We ran PW91 on ordered Hf$_{0.5}$Zr$_{0.5}$O$_2$ [P2$_1$/c, no. 14] and found that its calculated energy gap is 3.7 eV.
We ran PBE+U on K2NiF4-type K$_2$MnF$_4$ and found that its calculated energy gap is 3.8 eV.
We ran HSE06@PBE on a sheet of In3Se2S (+1.5% biaxial strain in its plane) and found that its calculated energy gap is 2.0 eV.
Experimentally, PbS (Fm-3m) has a band gap of 0.42 eV (NaCl type). We ran GW (G0W0 from PBE) on galena (PbS) [Fm$\bar{3}$m, no. 225] and found that its calculated energy gap is 0.8 eV.
In the lab, Si0.5Ge0.5 (alloy, amorphous) shows an optical gap of 1.43 eV (film, hydrogenated a-Si,Ge:H, about 50 at.% Ge, magnetron sputtered, Tauc plot). We ran LDA on ordered Si$_{0.5}$Ge$_{0.5}$ [P$\bar{6}$m2, no. 187] (-0.5% biaxial strain in the (10-10) plane) and found that its calculated energy gap is 0.3 eV.
Experiment gives GaAl3N4 (alloy, P63mc) a band gap of 5.2 eV (film, doped, 295 K, photoluminescence). We ran HSE06@PBE on GaAl3N4 [P-4m2] (at 5 GPa) and found that its calculated energy gap is 4.5 eV.
When BaZnOSe [Pm, no. 6] (+1.5% biaxial strain in the (001) plane) is calculated with HSE03, the calculated energy gap is 1.8 eV.
We ran r2SCAN on orthorhombic CsPbBr$_3$ and found that its calculated energy gap is 3.3 eV.
When PbMoS$_2$Se$_2$ [Cm, no. 8] is calculated with PBE, the calculated energy gap is 0.0 eV.
When C40 HfSn$_2$ (+1.2% biaxial strain in the (0001) plane) is calculated with PBEsol, the calculated energy gap is 0.0 eV.
We ran PBE on CaPbTi$_2$O$_6$ [P4/mmm, no. 123] and found that its calculated energy gap is 1.4 eV.
When GaB$_2$As$_3$ [Imm2, no. 44] (+0.5% biaxial strain in the (001) plane) is calculated with PW91, the calculated energy gap is 0.5 eV.
We ran HSE06@PBE on vacancy-ordered double perovskite Rb$_2$SnBr$_6$ [Fm$\bar{3}$m, no. 225] (at 2 GPa) and found that its calculated energy gap is 1.9 eV.
Experiment gives Mg0.25Zn0.75O (alloy, wurtzite, P63mc) a band gap of 3.8 eV (film, 300 K, optical absorption). When MgZn3O4 [P3m1] is calculated with RPBE, the calculated energy gap is 1.6 eV.
When Sn$_3$Si$_3$C$_4$Ge$_2$ [P3m1, no. 156] (+1% uniaxial strain along [1-100], other dimensions held) is calculated with vdW-DF-cx, the calculated energy gap is 0.0 eV.
In experiments on In2O3 (R-3c), the optical gap is 3.7 eV (corundum (α)). We ran PBEsol on corundum-type In$_2$O$_3$ and found that its calculated energy gap is 1.1 eV.
Experiment gives Au (Fm-3m) at ambient pressure a band gap of 0 eV (a metal, no gap). We ran PBEsol on Au (at 4 GPa) and found that its calculated energy gap is 0.0 eV.
Experiment gives HfO2 (phase not stated) a band gap of 5.8 eV. When cubic HfO2 [Fm-3m] is calculated with RPBE, the calculated energy gap is 4.1 eV.
When LiAlPCl [R3m, no. 160] is calculated with PBEsol, the calculated energy gap is 0.0 eV.
When a two-dimensional (2D) nanosheet of TaWSe$_4$ (+2.25% biaxial strain in its plane) is calculated with LDA, the calculated energy gap is 0.0 eV.
When a two-dimensional (2D) nanosheet of CdSeMoO$_6$ (-3% biaxial strain in its plane) is calculated with rSCAN, the calculated energy gap is 3.8 eV.
Experiment gives TiO2 (rutile, P42/mnm) at ambient pressure a band gap of 3.0 eV (direct). When rutile TiO2 [P42/mnm] (at 5 GPa) is calculated with GFN1-xTB (tight binding), the calculated energy gap is 1.5 eV.
When Pb$_3$CdTe$_4$ [I4/mmm, no. 139] is calculated with LDA, the calculated energy gap is 0.0 eV.
When a sheet of In2SeS (+1.2% biaxial strain in its plane) is calculated with HSE06@PBE, the calculated energy gap is 2.1 eV.
When SrGaSiH [P3m1] is calculated with r2SCAN, the calculated energy gap is 0.7 eV.
We ran PBEsol on La$_8$Te [P$\bar{6}$2m, no. 189] (+4.5% biaxial strain in the (11-20) plane, other dimensions held) and found that its calculated energy gap is 0.0 eV.
We ran PBEsol on ordered Si$_{2.5}$Ge$_{0.5}$Sb$_4$ [Cc, no. 9] and found that its calculated energy gap is 0.0 eV.
We ran PBE on hexagonal Ni2AsBr [P-6m2] (at 5 GPa) and found that its calculated energy gap is 0.0 eV.
When La$_2$PtCdGe$_2$ [P$\bar{6}$m2, no. 187] is calculated with PBE, the calculated energy gap is 0.0 eV.
In the lab, SiO2 (quartz, P3121) shows a band gap of 9.0 eV (approximate). When β-quartz SiO$_2$ is calculated with AM05, the calculated energy gap is 5.7 eV.
We ran revPBE on Pb$_2$HfTiO$_6$ [P4/mmm, no. 123] and found that its calculated energy gap is 1.7 eV.
We ran PBE on TaMo$_7$ [C2/m, no. 12] (at 4 GPa) and found that its calculated energy gap is 0.0 eV.